## La2AlSi (Pmc21), Pb_Si defect, 1 out of 8
PBEsol results
substitution energy: 0.53 eV

## HfGeO4 (C2/c), Rh_Ge defect, 1 out of 4
r2SCAN results
lattice constant a: 7.086 Å
lattice constant b: 10.41 Å
lattice constant c: 4.966 Å
mean distance from the doped site to its 4 nearest neighbours: 1.937 Å
change in volume per atom: 1.080 %

## NiAl2 (I4/mmm), In substituting for Al (10-fold site), 1 in 20
MACE-MPA-0 (machine-learned potential) results
substitution energy: 0.75 eV

## D019 WIr3
MACE-MPA-0 (machine-learned potential) results
volume: 14.7 Å³/atom
expt.: volume = 14.35 Å³/atom (diffraction)

## Ga2SiGeO6 (P31m)
MACE-MPA-0 (machine-learned potential) results
bulk modulus: 117 GPa

## Ga3Al4As6Sb (Imm2), neutral Al interstitial, 28-atom cell
r2SCAN results
largest shift of a host atom: 0.190 Å

## TaMo3Se6Te2 (P1), Mo_i^{×} defect, calculated in a cell of 24 atoms
rVV10 results
remark: doubtful: the cells may differ in a second way, such as a distortion that only some of them made, so their differences needn't come from the stated change
density of states within about 0.4 eV of the Fermi level: 0.353 states/eV per atom

## Sc2MoO6 (I-42m)
DD-r2SCANH results
calculated band gap: 5.34 eV

## CaHfO3 (R-3), (11-20) surface, 11.0 Å film
HISS results
electron affinity: 1.61 eV

## MgHgPbGeAs4 (C2)
r2SCAN0 results
remark: doubtful: the run may have ended in a false, metastable or unconverged electronic or spin state
calculated band gap: 0.32 eV

## K2AgAuS2 (Amm2)
r2SCAN results
shear modulus (Hill average): 18.20 GPa
Young's modulus (Hill average): 45.71 GPa
Poisson's ratio (Hill average): 0.256
longitudinal speed of sound in a polycrystal: 3.375 km/s
transverse speed of sound in a polycrystal: 1.934 km/s
elastic Debye temperature: 217.5 K

## GeSH2 (Cm)
r2SCAN0 results
calculated widest gap near the Fermi level: 3.996 eV
calculated gap between filled and empty levels: 3.996 eV

## Rb2SiH5F(100) surface (I4mm), d_slab = 11.4 Å
PBEsol results
electron affinity: 1.71 eV

## K2PbO3 (Cmc21), P substituting for O (next to 2 Pb), 1 in 18
r2SCAN+rVV10 results
remark: doubtful: it includes the strain energy of another functional's geometry
substitution energy: 4.32 eV

## InGeI3 (Cmcm), v_I^{×} defect (site 2 of 2), calculated in a cell of 30 atoms
r2SCAN results
remark: doubtful
net spin moment of the cell: 0.500 μB
largest spin moment on one atom: 0.055 μB

## AlInN2 (P3m1)
PBEsol results
lattice constant a: 3.307 Å
lattice constant c: 5.449 Å
density: 5.464 g/cm³
mean distance to the nearest neighbour: 1.953 Å
mean distance from Al to its 4 nearest neighbours: 1.955 Å

## La2Ni3AlGe4 (P-4m2), Ga substituting for Ge (site 1 of 3), 25% Ga
LDA results
density of states within about 0.4 eV of the Fermi level: 0.483 states/eV per atom

## K2HgSeTe (P21/m)
r2SCAN results
calculated band gap: 1.06 eV

## Chevrel-phase YMo6Se8, Y_i^{×} defect, pure-element reservoirs, 30-atom supercell
TM results
remark: doubtful: it includes the strain energy of another functional's geometry
formation energy: -1.12 eV

## SrGa5(11-20) surface (P6/mmm), d_slab = 4.6 Å
optB88-vdW results
remark: doubtful
density of states within about 0.2 eV of the Fermi level: 0.435 states/eV per atom

## Ca3CrN3(001) surface (Cmcm), d_slab = 5.0 Å
PBEsol results
net magnetic moment: 0.14 μB/atom

## Sc3CuO6 (P-1)
r2SCAN results
volume: 10.9 Å³/atom

## Hg3Zn3SeTe5 (Pm), Au_Hg defect (site 3 of 3), 1 out of 6
r2SCAN results
substitution energy: 0.69 eV

## La5Ag4(010) surface (C2/m), d_slab = 8.0 Å
vdW-DF-cx results
density of states within about 0.2 eV of the Fermi level: 1.185 states/eV per atom